Relaxed structures from a DFT study of Pd on Li's site in LiNbO3 (R3c)

They can include metastable forms and reference structures, such as a clean host or a free molecule. Learned potentials proposed many of the starting structures, and made any amorphous part.

A periodic cell (Li37Nb38O114Pd, charge +2, atomic moments summing to 0.9 μB), relaxed in r2SCAN:
190
Lattice="7.7065 10.3818 4.6279 12.8441 -1.4831 -4.6279 -5.1376 11.8649 -4.6279" pbc="T T T"
Pd 7.689 10.371 -9.099
O 8.369 8.99 -7.782
O 8.556 11.66 -7.789
O 6.045 10.511 -7.631
Li 10.277 8.896 -6.964
Li 7.698 13.353 -6.966
Li 5.11 8.878 -6.936
Nb 10.291 5.932 -6.233
Nb 2.552 10.362 -6.228
Nb 7.683 10.378 -6.172
Nb 10.26 14.839 -6.23
O 12.155 3.011 -5.368
O 9.277 4.573 -5.366
O 6.81 5.746 -5.372
O 11.951 5.752 -5.357
O 4.454 7.47 -5.37
O 9.58 7.485 -5.395
O 1.574 9.006 -5.355
O 6.724 8.992 -5.36
O 11.846 9.017 -5.374
O -0.879 10.189 -5.371
O 4.24 10.196 -5.37
O 9.38 10.216 -5.386
O 1.886 11.921 -5.361
O 7.003 11.922 -5.364
O 12.165 11.92 -5.37
O 9.268 13.45 -5.391
O 4.136 13.469 -5.368
O 6.811 14.648 -5.37
O 11.941 14.639 -5.366
O 9.586 16.37 -5.357
O 11.853 17.914 -5.368
Li 10.273 2.977 -4.634
Li 2.566 7.405 -4.62
Li 7.708 7.396 -4.618
Li 12.844 7.414 -4.624
Li 0.02 11.842 -4.635
Li 5.12 11.864 -4.618
Li 10.279 11.868 -4.626
Li 7.701 16.313 -4.622
Li 12.813 16.296 -4.636
Nb -2.446 13.37 -3.993
Nb 15.372 17.665 -3.996
Nb 10.182 0.052 -3.937
Nb 7.718 4.45 -3.936
Nb 12.847 4.443 -3.919
Nb -0.007 8.889 -3.919
Nb 5.118 8.89 -3.915
Nb 10.279 8.887 -3.927
Nb 2.563 13.331 -3.934
Nb 12.834 13.348 -3.929
Nb 7.709 13.358 -3.919
Nb 10.267 17.801 -3.918
O 5.817 1.542 -3.058
O 10.955 1.537 -3.061
O 3.554 3.081 -3.052
O 8.696 3.082 -3.057
O 13.843 3.074 -3.056
O 6.023 4.271 -3.056
O 11.165 4.26 -3.056
O 3.248 5.984 -3.052
O 8.389 5.985 -3.058
O 13.527 5.981 -3.051
O 6.124 7.533 -3.053
O 11.266 7.527 -3.059
O -1.694 8.711 -3.058
O 8.597 8.713 -3.064
O 13.735 8.715 -3.059
O 0.675 10.437 -3.051
O 5.814 10.435 -3.059
O 10.953 10.434 -3.064
O 16.1 10.43 -3.054
O -1.586 11.979 -3.055
O 3.555 11.986 -3.053
O 8.698 11.985 -3.062
O 13.842 11.981 -3.055
O 0.884 13.166 -3.059
O 6.031 13.165 -3.056
O 11.167 13.168 -3.056
O 16.303 13.164 -3.056
O 3.25 14.892 -3.051
O 8.396 14.892 -3.053
O 13.527 14.892 -3.062
O 0.99 16.433 -3.058
O 6.129 16.429 -3.054
O 11.271 16.437 -3.055
O 16.385 16.422 -3.051
O 3.462 17.619 -3.057
O 13.733 17.625 -3.062
O 10.951 19.349 -3.053
O 8.557 -0.151 -3.049
O 0.985 7.53 -3.046
O 3.448 8.713 -3.049
O -1.879 14.875 -3.049
O 8.597 17.616 -3.047
Li 7.686 1.499 -2.296
Li -0.006 5.936 -2.315
Li 5.133 5.94 -2.311
Li 10.274 5.928 -2.316
Li 15.399 5.917 -2.315
Li 2.565 10.377 -2.315
Li 7.704 10.378 -2.317
Li 12.837 10.376 -2.318
Li 0.01 14.833 -2.299
Li 5.143 14.823 -2.312
Li 10.275 14.829 -2.314
Li 15.406 14.81 -2.299
Li 7.719 19.269 -2.314
Nb 0.039 3.01 -1.658
Nb 17.896 7.424 -1.667
Nb 2.584 16.275 -1.651
Nb 5.175 20.703 -1.662
Nb 5.163 3.001 -1.648
Nb 10.274 2.966 -1.611
Nb 2.559 7.409 -1.607
Nb 7.703 7.415 -1.615
Nb 12.844 7.408 -1.613
Nb 0 11.859 -1.612
Nb 5.141 11.862 -1.612
Nb 10.271 11.857 -1.615
Nb 15.393 11.863 -1.634
Nb 7.704 16.311 -1.608
Nb 12.838 16.308 -1.612
O 1.955 0.065 -0.811
O 19.584 10.449 -0.767
O 17.107 11.68 -0.753
O 1.861 17.872 -0.767
O 1.681 20.644 -0.768
O 4.158 1.596 -0.744
O 1.682 2.792 -0.749
O 6.809 2.791 -0.741
O 4.448 4.5 -0.739
O 9.585 4.505 -0.74
O 1.562 6.045 -0.74
O 11.85 6.043 -0.746
O 6.704 6.054 -0.74
O 4.235 7.231 -0.73
O 9.38 7.231 -0.742
O 14.523 7.226 -0.741
O 1.879 8.954 -0.74
O 7.021 8.955 -0.746
O 12.168 8.951 -0.747
O 17.288 8.955 -0.737
O 4.139 10.501 -0.742
O 9.277 10.498 -0.748
O 14.428 10.496 -0.745
O 1.679 11.691 -0.737
O 6.813 11.682 -0.744
O 11.953 11.678 -0.748
O 4.456 13.409 -0.742
O 9.594 13.402 -0.74
O 14.733 13.397 -0.741
O 11.851 14.943 -0.737
O 1.577 14.96 -0.742
O 6.709 14.951 -0.733
O 4.234 16.143 -0.735
O 9.382 16.132 -0.737
O 7.023 17.853 -0.737
O 4.137 19.4 -0.748
Li 2.565 4.464 0.005
Li 7.698 4.455 -0.007
Li 5.138 8.898 -0.02
Li 10.277 8.896 -0.024
Li 15.39 8.884 0.006
Li 7.705 13.34 -0.016
Li 12.845 13.334 -0.009
Li 2.574 13.355 -0.003
Li 5.15 17.792 0
Nb 5.135 5.933 0.701
Nb 10.272 5.911 0.684
Nb 2.55 10.4 0.679
Nb 7.705 10.374 0.695
Nb 12.85 10.378 0.692
Nb 5.138 14.823 0.702
Nb 10.292 14.829 0.686
O 3.458 5.74 1.58
O 5.817 7.473 1.586
O 10.977 7.462 1.558
O 3.55 9.011 1.571
O 8.703 9.013 1.563
O 13.837 9.014 1.579
O 6.021 10.198 1.562
O 11.174 10.186 1.553
O 8.389 11.918 1.566
O 6.13 13.464 1.585
O 8.594 14.65 1.572
O 5.81 16.372 1.58
Li 7.712 7.433 2.264
Li 10.27 11.835 2.268
Li 5.153 11.851 2.29

A periodic cell (Li37Nb38O114Pd, charge +5, atomic moments summing to 1.7 μB), relaxed in r2SCAN with forces of up to 0.10 eV/Å left:
190
Lattice="7.7065 10.3818 4.6279 12.8441 -1.4831 -4.6279 -5.1376 11.8649 -4.6279" pbc="T T T"
Pd 7.706 10.382 -9.059
O 8.353 9.005 -7.789
O 6.204 10.506 -7.79
O 8.566 11.641 -7.8
Li 5.126 8.889 -6.957
Li 10.282 8.883 -6.968
Li 7.712 13.355 -6.97
Nb 10.309 5.939 -6.222
Nb 2.572 10.356 -6.226
Nb 10.25 14.853 -6.219
Nb 7.71 10.382 -6.128
O 12.161 2.995 -5.354
O 9.276 4.579 -5.362
O 6.808 5.74 -5.368
O 4.457 7.479 -5.372
O 9.585 7.491 -5.399
O 1.561 9.023 -5.358
O 6.726 8.997 -5.37
O 11.849 9.019 -5.375
O -0.931 10.219 -5.362
O 4.268 10.2 -5.391
O 9.403 10.225 -5.373
O 1.9 11.925 -5.367
O 6.999 11.928 -5.372
O 12.166 11.925 -5.367
O 4.14 13.473 -5.362
O 9.27 13.453 -5.391
O 11.946 14.647 -5.357
O 6.812 14.655 -5.363
O 11.878 17.925 -5.363
O 11.959 5.744 -5.347
O 9.595 16.385 -5.35
Li 10.282 3.026 -4.663
Li 0.03 11.828 -4.675
Li 12.803 16.303 -4.661
Li 2.565 7.419 -4.622
Li 7.707 7.398 -4.618
Li 12.839 7.407 -4.619
Li 5.128 11.865 -4.606
Li 10.284 11.87 -4.604
Li 7.72 16.316 -4.614
Nb 10.142 0.128 -4.03
Nb -2.384 13.442 -4.007
Nb 15.389 17.593 -4.002
Nb 12.854 4.448 -3.909
Nb 7.739 4.451 -3.934
Nb -0.007 8.889 -3.917
Nb 5.118 8.892 -3.911
Nb 10.285 8.881 -3.914
Nb 2.549 13.314 -3.933
Nb 7.713 13.365 -3.91
Nb 12.817 13.381 -3.932
Nb 10.278 17.805 -3.915
O 10.972 1.53 -3.057
O 3.567 3.1 -3.062
O 8.697 3.068 -3.064
O 13.87 3.073 -3.06
O 11.17 4.254 -3.056
O 0.985 7.54 -3.051
O 6.129 7.539 -3.054
O -1.705 8.695 -3.071
O 8.602 8.712 -3.056
O 0.662 10.449 -3.067
O 10.948 10.435 -3.05
O 16.095 10.426 -3.051
O -1.615 11.975 -3.076
O 8.699 11.988 -3.052
O 0.869 13.177 -3.069
O 6.036 13.164 -3.051
O 13.54 14.901 -3.064
O 6.134 16.42 -3.055
O 11.284 16.445 -3.057
O 3.477 17.614 -3.055
O 13.745 17.651 -3.073
O 10.952 19.365 -3.058
O 8.602 -0.159 -3.041
O 5.803 1.532 -3.048
O 6.025 4.267 -3.043
O 3.248 5.997 -3.049
O 8.39 5.98 -3.047
O 13.521 5.989 -3.045
O 11.272 7.528 -3.045
O 3.448 8.72 -3.049
O 13.723 8.73 -3.049
O 5.812 10.437 -3.05
O 3.549 11.991 -3.042
O 13.84 11.984 -3.049
O 11.174 13.175 -3.038
O 16.314 13.157 -3.049
O -1.83 14.89 -3.028
O 3.249 14.894 -3.047
O 8.4 14.895 -3.042
O 16.388 16.39 -3.037
O 0.998 16.456 -3.046
O 8.611 17.609 -3.047
Li 10.283 5.927 -2.359
Li 7.674 1.492 -2.283
Li 15.341 5.897 -2.331
Li 0.014 5.963 -2.328
Li 5.145 5.972 -2.316
Li 2.559 10.376 -2.349
Li 7.705 10.375 -2.315
Li 12.791 10.38 -2.312
Li 5.164 14.789 -2.308
Li 10.277 14.839 -2.327
Li 15.413 14.791 -2.273
Li 0.04 14.857 -2.267
Li 7.78 19.231 -2.33
Nb 17.766 7.429 -1.791
Nb 5.238 20.586 -1.817
Nb 5.172 3.036 -1.665
Nb 0.05 3.05 -1.696
Nb 15.327 11.864 -1.67
Nb 2.612 16.245 -1.667
Nb 10.295 2.915 -1.635
Nb 2.561 7.42 -1.602
Nb 7.705 7.415 -1.615
Nb 12.845 7.41 -1.601
Nb -0.051 11.87 -1.639
Nb 5.144 11.861 -1.608
Nb 10.261 11.86 -1.609
Nb 7.709 16.314 -1.605
Nb 12.85 16.327 -1.615
O 4.11 1.569 -0.789
O 9.567 4.489 -0.751
O 17.124 11.676 -0.788
O 1.886 17.904 -0.794
O 7.026 17.873 -0.757
O 1.677 2.753 -0.734
O 6.794 2.78 -0.74
O 4.444 4.494 -0.713
O 11.855 6.041 -0.736
O 1.557 6.052 -0.748
O 6.696 6.062 -0.734
O 4.235 7.238 -0.722
O 9.381 7.224 -0.735
O 14.531 7.228 -0.744
O 12.162 8.95 -0.72
O 17.311 8.94 -0.723
O 1.87 8.966 -0.744
O 7.027 8.958 -0.744
O 19.632 10.409 -0.74
O 4.133 10.511 -0.737
O 9.27 10.501 -0.728
O 14.43 10.503 -0.709
O 1.665 11.714 -0.75
O 6.814 11.682 -0.717
O 11.945 11.668 -0.735
O 4.468 13.418 -0.741
O 9.594 13.405 -0.731
O 14.736 13.39 -0.741
O 1.578 14.974 -0.739
O 6.714 14.96 -0.724
O 11.856 14.954 -0.738
O 9.382 16.139 -0.728
O 4.241 16.153 -0.717
O 4.107 19.463 -0.734
O 1.691 20.762 -0.719
Li 5.138 8.916 -0.117
Li 10.257 8.888 -0.147
Li 7.714 13.348 -0.076
Li 7.658 4.44 -0.037
Li 2.556 4.515 -0.004
Li 15.367 8.865 0.018
Li 12.843 13.33 -0.032
Li 2.582 13.385 -0.037
Li 5.196 17.775 0.01
Nb 10.241 5.799 0.605
Nb 2.478 10.47 0.62
Nb 5.136 5.942 0.711
Nb 7.697 10.369 0.696
Nb 12.84 10.381 0.703
Nb 5.144 14.823 0.708
Nb 10.323 14.854 0.664
O 3.465 5.749 1.591
O 10.995 7.419 1.559
O 5.835 7.488 1.617
O 3.492 9.009 1.558
O 8.673 8.981 1.574
O 13.835 9.029 1.589
O 6.009 10.199 1.56
O 11.133 10.209 1.61
O 8.413 11.882 1.607
O 6.144 13.45 1.6
O 8.612 14.641 1.583
O 5.82 16.365 1.589
Li 7.708 7.356 2.181
Li 5.135 11.871 2.214
Li 10.312 11.908 2.178
O 9.404 10.384 3.898

A periodic cell (Li37Nb38O114Pd, charge +4, atomic moments summing to 0.9 μB), relaxed in r2SCAN with forces of up to 0.10 eV/Å left:
190
Lattice="7.7065 10.3818 4.6279 12.8441 -1.4831 -4.6279 -5.1376 11.8649 -4.6279" pbc="T T T"
Pd 7.708 10.371 -9.073
O 8.375 8.997 -7.803
O 6.196 10.501 -7.802
O 8.557 11.634 -7.809
Li 5.129 8.894 -6.967
Li 10.283 8.89 -6.974
Li 7.704 13.354 -6.969
Nb 10.31 5.938 -6.225
Nb 2.571 10.356 -6.232
Nb 10.253 14.84 -6.232
Nb 7.713 10.379 -6.147
O 12.156 3.006 -5.359
O 9.279 4.581 -5.361
O 6.809 5.745 -5.371
O 4.457 7.478 -5.374
O 9.588 7.493 -5.4
O 1.572 9.024 -5.35
O 6.731 8.996 -5.38
O 11.857 9.017 -5.37
O -0.916 10.217 -5.357
O 4.271 10.199 -5.397
O 9.405 10.225 -5.384
O 1.905 11.926 -5.37
O 7.002 11.922 -5.383
O 12.17 11.921 -5.368
O 9.269 13.449 -5.395
O 4.142 13.482 -5.365
O 11.948 14.637 -5.371
O 6.816 14.655 -5.367
O 9.598 16.376 -5.357
O 11.881 17.926 -5.372
O 11.961 5.751 -5.35
Li 10.285 3.026 -4.657
Li 0.049 11.826 -4.663
Li 12.801 16.298 -4.669
Li 2.567 7.414 -4.619
Li 7.708 7.4 -4.618
Li 12.846 7.408 -4.617
Li 5.128 11.871 -4.62
Li 10.286 11.87 -4.613
Li 7.709 16.317 -4.618
Nb 10.16 0.14 -4.02
Nb -2.399 13.389 -4.027
Nb 15.392 17.601 -4.004
Nb 12.849 4.445 -3.913
Nb 7.735 4.457 -3.935
Nb -0.003 8.89 -3.915
Nb 5.118 8.897 -3.919
Nb 10.285 8.881 -3.919
Nb 2.556 13.321 -3.938
Nb 7.715 13.366 -3.919
Nb 12.825 13.374 -3.937
Nb 10.273 17.802 -3.919
O 5.815 1.539 -3.057
O 10.973 1.541 -3.061
O 3.557 3.091 -3.055
O 8.7 3.081 -3.061
O 13.857 3.077 -3.058
O 11.167 4.265 -3.055
O 8.391 5.986 -3.051
O 6.132 7.545 -3.058
O -1.698 8.704 -3.063
O 8.602 8.716 -3.062
O 13.727 8.729 -3.056
O 0.673 10.445 -3.059
O 5.815 10.44 -3.061
O 10.951 10.435 -3.06
O 16.101 10.427 -3.058
O -1.591 11.978 -3.061
O 3.554 11.991 -3.05
O 8.702 11.99 -3.058
O 13.842 11.98 -3.055
O 0.881 13.175 -3.066
O 6.036 13.166 -3.061
O 16.309 13.163 -3.057
O 13.539 14.899 -3.068
O 0.994 16.444 -3.056
O 6.133 16.435 -3.051
O 11.284 16.442 -3.065
O 3.466 17.615 -3.061
O 13.748 17.652 -3.081
O 10.957 19.36 -3.063
O 8.617 -0.158 -3.04
O 6.025 4.272 -3.047
O 3.252 5.994 -3.047
O 13.522 5.99 -3.05
O 0.988 7.537 -3.044
O 11.272 7.527 -3.047
O 3.454 8.722 -3.047
O 11.176 13.173 -3.049
O -1.873 14.865 -3.04
O 3.252 14.894 -3.05
O 8.399 14.896 -3.048
O 16.381 16.396 -3.031
O 8.606 17.622 -3.049
Li 7.686 1.493 -2.287
Li 10.277 5.934 -2.326
Li 15.354 5.897 -2.339
Li 0.008 5.959 -2.329
Li 5.149 5.972 -2.318
Li 2.566 10.378 -2.341
Li 7.704 10.381 -2.315
Li 12.8 10.378 -2.313
Li 0.022 14.846 -2.287
Li 5.163 14.803 -2.317
Li 10.277 14.835 -2.323
Li 15.411 14.79 -2.274
Li 7.734 19.26 -2.331
Nb 17.788 7.438 -1.773
Nb 0.06 3.041 -1.678
Nb 5.173 3.031 -1.668
Nb 15.338 11.864 -1.668
Nb 2.607 16.251 -1.665
Nb 5.181 20.67 -1.697
Nb 10.283 2.96 -1.614
Nb 2.563 7.414 -1.602
Nb 7.705 7.423 -1.615
Nb 12.846 7.411 -1.603
Nb -0.033 11.866 -1.632
Nb 5.142 11.865 -1.618
Nb 10.267 11.859 -1.613
Nb 7.71 16.317 -1.603
Nb 12.844 16.323 -1.617
O 1.762 0.038 -0.751
O 4.126 1.567 -0.783
O 14.536 7.226 -0.753
O 19.633 10.421 -0.753
O 17.128 11.685 -0.787
O 1.872 17.897 -0.791
O 1.682 2.794 -0.738
O 6.798 2.786 -0.741
O 4.448 4.492 -0.72
O 9.584 4.51 -0.74
O 1.564 6.053 -0.738
O 6.699 6.062 -0.74
O 11.855 6.051 -0.731
O 4.239 7.235 -0.724
O 9.38 7.236 -0.737
O 17.307 8.945 -0.733
O 1.876 8.962 -0.741
O 7.023 8.963 -0.747
O 12.168 8.953 -0.727
O 4.138 10.511 -0.742
O 9.276 10.5 -0.734
O 14.44 10.5 -0.725
O 1.678 11.708 -0.75
O 6.815 11.685 -0.741
O 11.953 11.669 -0.745
O 4.467 13.418 -0.745
O 9.601 13.406 -0.737
O 14.74 13.393 -0.742
O 1.579 14.967 -0.743
O 6.714 14.96 -0.727
O 11.859 14.954 -0.738
O 9.386 16.139 -0.732
O 4.237 16.156 -0.725
O 7.032 17.872 -0.746
O 4.123 19.411 -0.742
Li 5.139 8.917 -0.103
Li 10.262 8.891 -0.069
Li 7.72 13.34 -0.061
Li 2.563 4.497 0.003
Li 7.685 4.453 -0.034
Li 15.375 8.871 0.013
Li 12.848 13.33 -0.032
Li 2.585 13.379 -0.036
Li 5.191 17.777 -0.002
Nb 2.497 10.455 0.629
Nb 5.142 5.94 0.706
Nb 10.264 5.882 0.664
Nb 7.699 10.389 0.695
Nb 12.834 10.383 0.707
Nb 5.144 14.824 0.709
Nb 10.311 14.846 0.676
O 3.511 9.006 1.55
O 3.463 5.738 1.579
O 5.835 7.485 1.607
O 10.954 7.468 1.579
O 8.673 9.01 1.585
O 13.848 9.03 1.581
O 6.006 10.206 1.552
O 11.154 10.208 1.604
O 8.388 11.924 1.565
O 6.131 13.466 1.603
O 8.607 14.658 1.58
O 5.813 16.378 1.583
Li 7.713 7.376 2.196
Li 5.14 11.879 2.219
Li 10.276 11.872 2.216
O 6.85 8.896 3.877

A periodic cell (Li37Nb38O114Pd, charge -1), relaxed in r2SCAN:
190
Lattice="7.7065 10.3818 4.6279 12.8441 -1.4831 -4.6279 -5.1376 11.8649 -4.6279" pbc="T T T"
O 8.418 8.905 -7.578
O 6.065 10.487 -7.573
O 8.604 11.716 -7.61
Li 5.128 8.881 -6.894
Li 10.291 8.892 -6.918
Li 7.691 13.358 -6.922
Nb 10.274 5.929 -6.228
Nb 2.573 10.391 -6.235
Nb 7.705 10.377 -6.244
Nb 10.277 14.828 -6.238
O 12.184 3.09 -5.39
O 9.293 4.563 -5.35
O 6.82 5.769 -5.356
O 11.96 5.776 -5.36
O 4.458 7.474 -5.351
O 1.581 9.024 -5.357
O 11.844 9.024 -5.354
O -0.871 10.193 -5.366
O 1.868 11.928 -5.365
O 12.135 11.923 -5.362
O 4.144 13.457 -5.361
O 6.81 14.649 -5.359
O 11.957 14.661 -5.366
O 9.598 16.374 -5.365
O 9.592 7.466 -5.344
O 6.717 9.022 -5.327
O 4.234 10.209 -5.336
O 9.376 10.208 -5.332
O 7.025 11.919 -5.342
O 9.285 13.474 -5.348
O 11.829 17.977 -5.348
Li 10.29 2.945 -4.616
Li 2.573 7.429 -4.62
Li 7.708 7.421 -4.599
Li 12.835 7.426 -4.613
Li -0.011 11.871 -4.615
Li 5.14 11.864 -4.608
Li 10.266 11.866 -4.6
Li 7.717 16.314 -4.622
Li 12.851 16.354 -4.632
Nb 10.279 -0.049 -3.918
Nb 7.705 4.457 -3.916
Nb 12.843 4.456 -3.922
Nb 0.001 8.902 -3.922
Nb 5.146 8.903 -3.911
Nb 10.263 8.907 -3.914
Nb -2.604 13.34 -3.908
Nb 2.564 13.335 -3.922
Nb 7.702 13.338 -3.919
Nb 12.83 13.353 -3.921
Nb 10.307 17.81 -3.939
Nb 15.445 17.796 -3.886
O 13.722 8.728 -3.053
O 16.071 10.457 -3.058
O 3.555 11.976 -3.051
O 13.809 11.982 -3.053
O -1.886 14.89 -3.053
O 3.269 14.869 -3.062
O 6.137 16.429 -3.056
O 8.611 17.612 -3.058
O 8.588 -0.161 -3.04
O 5.815 1.549 -3.047
O 10.933 1.527 -3.039
O 3.555 3.098 -3.044
O 8.689 3.093 -3.038
O 13.833 3.091 -3.045
O 6.026 4.287 -3.049
O 11.17 4.267 -3.045
O 3.262 6.001 -3.049
O 8.392 5.995 -3.042
O 13.528 6 -3.045
O 0.999 7.54 -3.05
O 6.128 7.538 -3.024
O 11.259 7.537 -3.046
O -1.671 8.721 -3.042
O 3.458 8.729 -3.046
O 8.593 8.727 -3.026
O 0.68 10.439 -3.042
O 5.826 10.438 -3.028
O 10.949 10.439 -3.021
O -1.588 11.983 -3.044
O 8.689 11.981 -3.03
O 0.883 13.17 -3.047
O 6.024 13.167 -3.039
O 11.156 13.173 -3.047
O 16.304 13.175 -3.048
O 8.393 14.884 -3.05
O 13.525 14.882 -3.036
O 0.997 16.439 -3.04
O 11.276 16.44 -3.043
O 16.42 16.392 -3.042
O 3.465 17.604 -3.038
O 13.753 17.62 -3.022
O 10.956 19.346 -3.028
Li 7.701 1.488 -2.31
Li 5.14 5.939 -2.294
Li 10.273 5.929 -2.303
Li 15.415 5.938 -2.29
Li 0 5.97 -2.303
Li 2.563 10.387 -2.302
Li 12.831 10.384 -2.3
Li -0.005 14.83 -2.312
Li 5.148 14.828 -2.309
Li 10.279 14.834 -2.314
Li 15.41 14.824 -2.302
Li 7.731 19.267 -2.312
Li 7.702 10.384 -2.249
Nb 0.041 3.046 -1.67
Nb 10.271 2.948 -1.612
Nb 5.142 2.974 -1.599
Nb 2.569 7.428 -1.607
Nb 7.705 7.428 -1.587
Nb 12.832 7.417 -1.607
Nb 17.982 7.499 -1.646
Nb -0.013 11.875 -1.607
Nb 5.14 11.863 -1.594
Nb 10.253 11.859 -1.584
Nb 15.388 11.881 -1.603
Nb 2.564 16.274 -1.601
Nb 7.723 16.322 -1.621
Nb 12.856 16.322 -1.612
Nb 5.161 20.726 -1.624
O 2.005 0.082 -0.762
O 4.11 10.504 -0.754
O 19.4 10.742 -0.78
O 4.273 16.123 -0.756
O 1.649 20.218 -0.816
O 4.162 1.629 -0.715
O 1.666 2.793 -0.725
O 6.821 2.799 -0.734
O 4.446 4.524 -0.738
O 9.593 4.502 -0.731
O 6.718 6.049 -0.726
O 11.848 6.045 -0.738
O 1.594 6.061 -0.726
O 4.245 7.246 -0.743
O 9.389 7.233 -0.729
O 14.496 7.254 -0.719
O 1.872 8.961 -0.73
O 7.043 8.958 -0.695
O 12.142 8.958 -0.735
O 17.203 8.986 -0.72
O 9.255 10.527 -0.683
O 14.39 10.505 -0.744
O 1.661 11.691 -0.731
O 6.799 11.676 -0.711
O 11.94 11.697 -0.723
O 17.018 11.722 -0.699
O 4.445 13.405 -0.733
O 9.587 13.425 -0.739
O 14.704 13.43 -0.739
O 1.571 14.902 -0.745
O 6.724 14.961 -0.749
O 11.855 14.956 -0.728
O 9.398 16.151 -0.743
O 7.029 17.855 -0.733
O 4.175 19.39 -0.696
O 1.903 17.727 -0.646
Li 7.71 4.447 0.015
Li 2.575 4.453 0.02
Li 5.124 8.909 -0.022
Li 10.259 8.905 0.008
Li 15.373 8.916 0.022
Li 2.564 13.338 0.017
Li 7.701 13.351 -0.025
Li 12.84 13.353 0.015
Li 5.15 17.781 0.015
Nb 5.135 5.937 0.706
Nb 10.271 5.915 0.702
Nb 2.556 10.389 0.706
Nb 12.843 10.386 0.702
Nb 10.301 14.848 0.689
Nb 5.129 14.855 0.688
Nb 7.677 10.386 0.816
O 5.857 10.244 1.422
O 5.792 7.495 1.543
O 8.427 11.995 1.518
O 6.141 13.491 1.532
O 3.458 5.76 1.581
O 10.977 7.456 1.586
O 3.53 9.019 1.594
O 8.713 8.959 1.554
O 13.832 9.021 1.581
O 11.165 10.192 1.566
O 8.599 14.71 1.567
O 5.835 16.38 1.579
Li 7.681 7.355 2.3
Li 10.312 11.857 2.32
Li 5.088 11.963 2.278
Pd 7.419 10.318 3.697

A periodic cell (Li15Nb16O48Pd, atomic moments summing to 1 μB), relaxed in r2SCAN with forces of up to 0.18 eV/Å left:
80
Lattice="-5.1376 -8.8986 0 -10.2753 0 0 -5.1376 -2.9662 -9.2559" pbc="T T T"
Li -15.413 -11.834 -9.234
Li -17.952 -7.385 -9.248
Li -12.847 -7.42 -9.203
Nb -17.985 -10.386 -8.518
Nb -12.82 -10.389 -8.523
Nb -15.388 -5.93 -8.502
Nb -10.262 -5.918 -8.533
O -14.523 -10.573 -7.665
O -17.276 -8.833 -7.656
O -14.405 -7.324 -7.654
O -9.273 -7.296 -7.672
O -11.936 -6.118 -7.653
O -6.807 -6.123 -7.652
O -9.356 -10.529 -7.615
O -12.156 -8.847 -7.64
O -14.694 -4.433 -7.604
O -9.569 -4.391 -7.643
O -6.756 -2.854 -7.612
O -11.847 -2.85 -7.641
Li -15.403 -8.912 -6.957
Li -10.273 -8.892 -6.923
Li -12.828 -4.455 -6.916
Li -7.684 -4.466 -6.926
Nb -5.137 -2.962 -6.266
Nb -12.86 -7.425 -6.213
Nb -7.711 -7.421 -6.249
Nb -10.256 -2.966 -6.239
O -16.093 -10.325 -5.363
O -10.955 -10.324 -5.365
O -8.724 -8.77 -5.378
O -8.387 -5.87 -5.359
O -6.133 -4.322 -5.352
O -13.855 -8.782 -5.326
O -16.301 -7.576 -5.347
O -11.174 -7.586 -5.343
O -13.532 -5.883 -5.335
O -11.265 -4.334 -5.347
O -13.748 -3.151 -5.337
O -8.603 -3.124 -5.325
Li -7.733 -10.38 -4.672
Li -12.828 -10.363 -4.633
Li -10.267 -5.937 -4.599
Li -5.14 -5.908 -4.636
Nb -15.493 -8.9 -3.95
Nb -10.282 -8.894 -3.939
Nb -7.698 -4.46 -3.937
Nb -12.812 -4.441 -3.934
O -6.992 -9.074 -3.238
O -11.972 -9.101 -3.089
O -9.371 -4.635 -3.053
O -14.734 -7.379 -3.006
O -9.607 -7.364 -3.036
O -11.855 -5.802 -3.025
O -6.705 -5.807 -3.047
O -4.241 -4.632 -3.035
O -12.157 -2.904 -3.045
O -7.004 -2.913 -3.037
O -9.349 -1.389 -2.982
O -4.204 -1.391 -3.04
Li -12.79 -7.43 -2.309
Li -7.731 -7.367 -2.309
Li -10.293 -3.047 -2.281
Li -5.118 -2.967 -2.316
Nb -2.633 -1.455 -1.661
Nb -10.255 -5.926 -1.582
Nb -5.105 -5.844 -1.625
Nb -7.641 -1.534 -1.635
Pd -15.442 -8.981 -1.269
O -13.271 -8.794 -0.756
O -8.39 -8.824 -0.735
O -11.218 -7.262 -0.681
O -6.199 -7.204 -0.728
O -13.75 -6.105 -0.698
O -8.589 -6.089 -0.705
O -10.94 -4.387 -0.721
O -5.841 -4.375 -0.712
O -8.692 -2.819 -0.695
O -3.592 -2.835 -0.741
O -11.293 -1.813 -0.66
O -6 -1.669 -0.708
